Computed values

hexagonal MgCdZnO₃ in #186, neutral zinc vacancy, 48-atom cell; r2SCAN+D3(BJ); calculated largest energy gap near the Fermi level 0.852 eV; calculated energy gap between occupied and unoccupied states 0.000 eV
kesterite Cu2ZnGeS4 in I-4, Be substituting for Cu (site 1 of 2), 1 in 8; AM05; calculated largest energy gap near the Fermi level 0.614 eV; calculated energy gap between occupied and unoccupied states 0.000 eV [observed: undoped Cu2ZnGeS4 (I-4): band gap 2.11 eV (10 K, optical transmission)]
pyrite-type magnesium peroxide; r2SCAN0; calculated largest energy gap near the Fermi level 7.924 eV; calculated energy gap between occupied and unoccupied states 7.924 eV [observed: MgO2 (Pa-3): optical gap 4.41 eV (nanostructure, UV-Vis absorption)]
tetragonal Mg₂CdZnO₄ in #115, neutral cadmium antisite on the zinc site, 32-atom cell; hybrid DFT (HSE06); calculated largest energy gap near the Fermi level 2.858 eV; calculated energy gap between occupied and unoccupied states 2.858 eV
delafossite YCuO₂ in #166; hybrid DFT (HSE06); calculated largest energy gap near the Fermi level 3.962 eV; calculated energy gap between occupied and unoccupied states 3.962 eV [observed: YCuO2 (phase not stated): optical gap 3.5 eV]
Cd7HgS6Te2 in P3m1, As substituting for S (site 1 of 6), 1 in 18; hybrid DFT (HSE06); calculated largest energy gap near the Fermi level 0.864 eV; calculated energy gap between occupied and unoccupied states 0.000 eV
CdZn3S2Te2 in Pm, neutral Te-on-Cd antisite, 32-atom cell; GAM; calculated largest energy gap near the Fermi level 1.104 eV; calculated energy gap between occupied and unoccupied states 1.104 eV
Cu3AsS4 in Pmn21; hybrid DFT (HSE06) (remark: doubtful); calculated largest energy gap near the Fermi level 1.285 eV [observed: band gap 1.28 eV (powder, diffuse reflectance absorption edge)]
orthorhombic Rb₄AuBr₃ in #65, neutral gold vacancy, 32-atom cell; hybrid DFT (HSE06); calculated largest energy gap near the Fermi level 3.027 eV; calculated energy gap between occupied and unoccupied states 0.589 eV; net spin magnetization integrated over the cell 1 Bohr magnetons; largest atomic spin magnetic moment 0.021 Bohr magnetons
orthorhombic silver aluminate in #33, cadmium replacing silver, 1 in 8; hybrid DFT (HSE06); calculated largest energy gap near the Fermi level 1.995 eV; calculated energy gap between occupied and unoccupied states 0.000 eV [observed: undoped AgAlO2 (orthorhombic β, Pna21): band gap 2.95 eV]
Ni2SeS3, sheet; hybrid DFT (HSE06); calculated largest energy gap near the Fermi level 0.808 eV; calculated energy gap between occupied and unoccupied states 0.808 eV
triclinic Cd₃ZnS₃Te in #1, indium replacing cadmium (site 2 of 6), 1 in 12; DFT (LDA); calculated largest energy gap near the Fermi level 0.473 eV; calculated energy gap between occupied and unoccupied states 0.000 eV
monoclinic Ba₂SrPbSe₄ in #10, neutral selenium vacancy (next to 3 Ba, 1 Pb and 2 Sr), 32-atom cell; DD-r2SCANH; calculated largest energy gap near the Fermi level 1.490 eV; calculated energy gap between occupied and unoccupied states 1.481 eV
baddeleyite (zirconia), tin replacing zirconium, 1 in 8; HISS; calculated largest energy gap near the Fermi level 5.965 eV; calculated energy gap between occupied and unoccupied states 5.965 eV [observed: undoped ZrO2 (P21/c): band gap 5.3 eV]
InGa2Al5P8 in Pm, Zn substituting for Al (site 3 of 5), 1 in 10; hybrid DFT (HSE06); calculated largest energy gap near the Fermi level 1.978 eV; calculated energy gap between occupied and unoccupied states 0.000 eV
orthorhombic KHg₂AlS₄ in #23, neutral mercury antisite on the aluminum site, 32-atom cell; DD-RSH-CAM; calculated largest energy gap near the Fermi level 1.845 eV; calculated energy gap between occupied and unoccupied states 0.721 eV; net spin magnetization integrated over the cell 1 Bohr magnetons; largest atomic spin magnetic moment 0.146 Bohr magnetons